Experimentally, ZnGeN2 (Pna21) has a band gap of 3.2 eV (powder, diffuse reflectance at room temperature).
Task: estimate the DD-RSH-CAM with spin-orbit coupling result for orthorhombic ZnGeN2.
Answer: calculated band gap 3.8 eV

Task: estimate the G0W0 with spin-orbit coupling result for TiAlCsO4 (F-43m, no. 216).
Answer: calculated band gap 6.9 eV

Q: What does DD-r²SCANH with spin-orbit coupling give for TiPb4Ge3O12 (R3m, no. 160)?
A: The calculated band gap is 2.4 eV.

Experiment gives BN (F-43m) a band gap of 6.1 eV (zinc blende, indirect).
Q: What does HSEsol give for zinc-blende BN?
A: The calculated band gap is 5.7 eV.

Q: What does G0W0 with spin-orbit coupling give for Sn3PbO8 (P2, no. 3)?
A: The calculated band gap is 2.5 eV.

Experimentally, Ta2MgO6 (P42/mnm) has a band gap of 4.28 eV (absorption edge in optical transmission).
Q: What does DD-r²SCANH with spin-orbit coupling give for trirutile Ta2MgO6?
A: The calculated band gap is 5.2 eV.

Task: estimate the HSE result for Hf2InNa2N4F (R-3m, no. 166).
Answer: calculated band gap 3.8 eV

Q: What does r²SCAN+U give for MgMnGe2O6 (R3)?
A: The calculated band gap is 1.8 eV.

Q: What does HSE give for IrBiSe3 (Pnma, no. 62)?
A: The calculated band gap is 0.9 eV.

Q: What does HSE give for PtI2 (Cmce)?
A: The calculated band gap is 0.4 eV.

Experimentally, TaON (P21/c) has a band gap of 2.5 eV (approximate value).
Q: What does r²SCAN give for beta-TaON (P21/c)?
A: The calculated band gap is 2.3 eV.

As measured, SnMgN2 (alloy, Fm-3m) has a band gap of 2.3 eV.
Task: estimate the HSE result for SnMgN2 (Pmc2_1, no. 26).
Answer: calculated band gap 2.2 eV

Q: What does r²SCAN+rVV10 give for HoTlSe2 (R-3m, no. 166) (remark: 4f levels left out)?
A: The calculated band gap is 1.4 eV.

Task: estimate the r²SCAN result for Sc2VC2 (P-3m1).
Answer: calculated band gap 0.0 eV

Task: estimate the HSE result for ZnSeS (P2_13, no. 198).
Answer: calculated band gap 2.0 eV

In experiments on SiO2 (phase not stated), the band gap is 9.0 eV (indirect).
Q: What does HSE give for SiO2 (P4_2/nmc, no. 137)?
A: The calculated band gap is 6.8 eV.

Task: estimate the HSE result for ZnSiF6 (R-3).
Answer: calculated band gap 8.6 eV

Task: estimate the HSE result for Ba2Sc2O7C (P-3m1, no. 164).
Answer: calculated band gap 4.4 eV

Task: estimate the r²SCAN+U result for VMgO3 (Pnma, no. 62).
Answer: calculated band gap 0.5 eV

Q: What does TASK give for TaLiO2 (R3m, no. 160)?
A: The calculated band gap is 2.3 eV.

Q: What does HSE give for Nb3TiO6 (R-3, no. 148)?
A: The calculated band gap is 1.4 eV.

Task: estimate the DD-r²SCANH with spin-orbit coupling result for ReYRb2N4 (Pc, no. 7).
Answer: calculated band gap 4.0 eV

Q: What does HSE give for Be2GeO4 (Pnma)?
A: The calculated band gap is 6.1 eV.

Task: estimate the G0W0 with spin-orbit coupling result for PbSr3SeS3 (P4/mmm, no. 123).
Answer: calculated band gap 1.2 eV

Task: estimate the HSE result for Ga12Zn5O2N14 (Imm2, no. 44).
Answer: calculated band gap 2.1 eV

Measurements on PbSeO3 (P21/m) find a band gap of 3.17 eV.
Task: estimate the HSE result for PbSeO3 (P2_1/m, no. 11).
Answer: calculated band gap 4.2 eV

Task: estimate the HSE result for Cs3WSbTe3 (Pnma).
Answer: calculated band gap 1.3 eV

Q: What does HSE give for Hg3LaP3 (P6_3/mmc, no. 194)?
A: The calculated band gap is 0.0 eV.

In experiments on SiC (3C), the band gap is 2.3 eV (indirect; same value listed for 0 K and room temperature).
Q: What does GW (G0W0 from r²SCAN) give for SiC (R-3)?
A: The calculated band gap is 4.3 eV.

Q: What does HSE give for PbCs2Si (I4_1/a, no. 88)?
A: The calculated band gap is 1.3 eV.

Task: estimate the r²SCAN result for CoMnSi4 (Cmce, no. 64).
Answer: calculated band gap 0.6 eV

Q: What does HSE give for Cs2Si2Te5 (P2_13, no. 198)?
A: The calculated band gap is 2.2 eV.